HSE06@PBE run on ordered W₀.₅Mo₀.₅O₃ [Pmn2₁, No. 31], 2D sheet, 2-layer slab finished: theoretical band gap = 2.89 eV
HSE06@PBE run on phenacite-type Ge₃N₄ finished: theoretical band gap = 3.72 eV
HSE06 run on SrCaPBr, (110) film, about 9 Å thick (on the ordered crystal's own axes) finished: theoretical band gap = 1.32 eV
PBEsol run on SnGe [Imm2], (010) surface, 13.1 Å film, hydrogen-capped (remark: doubtful: the gap is so narrow that the bands may be crossed or inverted) finished: theoretical band gap = 0.14 eV
HSE06 run on BaCdPF [P4/nmm, No. 129] finished: theoretical band gap = 1.91 eV
HSE06 run on wurtzite AlP(101̄0) surface [P6₃mc, No. 186], film thickness 13.4 Å finished: theoretical band gap = 2.48 eV; vs observed: bulk AlP (F-43m): band gap 2.5 eV
r2SCAN run on In3AsSb2 [P-3m1] finished: theoretical band gap = 0.00 eV
HSE06@PBE run on ordered Hf₀.₅Zr₀.₅O₂(010) surface [P2₁/m, No. 11], film thickness 7.2 Å finished: theoretical band gap = 5.51 eV
PW91 run on RbAu [Pm3̄m, No. 221] finished: theoretical band gap = 0.45 eV
LDA run on Pt3LiPd [P2/m] finished: theoretical band gap = 0.00 eV
HSE06@PBE run on stishovite (SiO₂) [P4₂/mnm, No. 136], (001) face, film thickness 6.7 Å finished: theoretical band gap = 4.36 eV; vs observed: bulk SiO2 (P42/mnm): optical gap 8.75 eV (single crystal, 290 K, optical absorption threshold)
PBEsol run on Pd7PtGe4Si4 [Pm] finished: theoretical band gap = 0.00 eV
HSE06@PBE run on YBiI₆ [R3, No. 146], 2D sheet, 1 layer thick finished: theoretical band gap = 3.94 eV
r2SCAN run on PdF2 [Pa-3], (001) surface, 5.3 Å film (remark: doubtful: the cells may differ in a second way, such as a distortion that only some of them made, so their differences needn't come from the stated change) finished: theoretical band gap = 0.69 eV
HSE06@PBE run on MgZnCl4 [C2/m], sheet, 2 layers finished: theoretical band gap = 5.98 eV
BLYP run on Li2Pt3B [P4332] finished: theoretical band gap = 0.00 eV; vs observed: band gap 0 eV (a metal, no gap)
HSEsol run on BiSbSe₂I₂ [P2₁/m, No. 11], 2D sheet, 1 layer thick finished: theoretical band gap = 1.83 eV
PBEsol run on Ta2NbC3 [I4/mmm], (001) surface, 6.7 Å film finished: theoretical band gap = 0.00 eV
PBEsol run on Al3Ni [Pm-3m], (111) surface, 8.9 Å film finished: theoretical band gap = 0.00 eV; vs observed: bulk Al3Ni (Pnma): band gap 0 eV (metallic, no gap)
HSE06 run on CdHg₂SeTe₂(112̄0) surface [P3m1, No. 156], film thickness 9.2 Å finished: theoretical band gap = 1.54 eV
PBE run on MgSn [Pmmn] finished: theoretical band gap = 0.00 eV
GLLB-SC run on wurtzite SiC(101̄0) surface, film thickness: 16.1 Å, termination: H finished: theoretical band gap = 4.18 eV; vs observed: bulk SiC (2H, P63mc): band gap 3.2 eV
rSCAN run on ordered Mg₀.₈Cd₀.₂O [R3̄m, No. 166] finished: theoretical band gap = 2.83 eV
HSE06@PBE run on MgBe₃O₄(112̄0) surface [P3m1, No. 156], film thickness 7.2 Å finished: theoretical band gap = 5.55 eV
PBEsol run on Fe₇Co₅Pt₂ [Cmmm, No. 65] finished: theoretical band gap = 0.00 eV
PBEsol run on ordered Sn₀.₅Ge₀.₂₅Si₀.₂₅(112̄0) surface [R3m, No. 160], film thickness: 6.4 Å, termination: H finished: theoretical band gap = 1.12 eV
PBE+D3(BJ) run on B8 AlAs(112̄0) surface, film thickness 9.4 Å finished: theoretical band gap = 0.00 eV; vs observed: bulk AlAs (zinc blende, F-43m): band gap 2.15 eV (300 K, indirect)
PBEsol run on ZrWTe₈(100) surface [P422, No. 89], film thickness 19.4 Å finished: theoretical band gap = 0.00 eV
PBE run on MoN(101̄0) surface [P6₃/mmc, No. 194], film thickness 5.0 Å finished: theoretical band gap = 0.00 eV; vs observed: bulk MoN (P63mc): band gap 0 eV (a metal, no gap)
PBE run on tetragonal BaFe₂As₂(100) surface, film thickness 11.7 Å (remark: doubtful) finished: theoretical band gap = 0.00 eV; vs observed: bulk BaFe2As2 (phase not stated): band gap 0 eV (a metal, no gap)
LDA (VWN) run on Sc₂Ge₂S₅ [P3̄m1, No. 164], 2D sheet, 2-layer slab finished: theoretical band gap = 0.91 eV
HSE06@PBE run on zinc-blende GaN(110) surface, film thickness 6.4 Å finished: theoretical band gap = 2.83 eV; vs observed: bulk GaN (cubic, F-43m): band gap 3.3 eV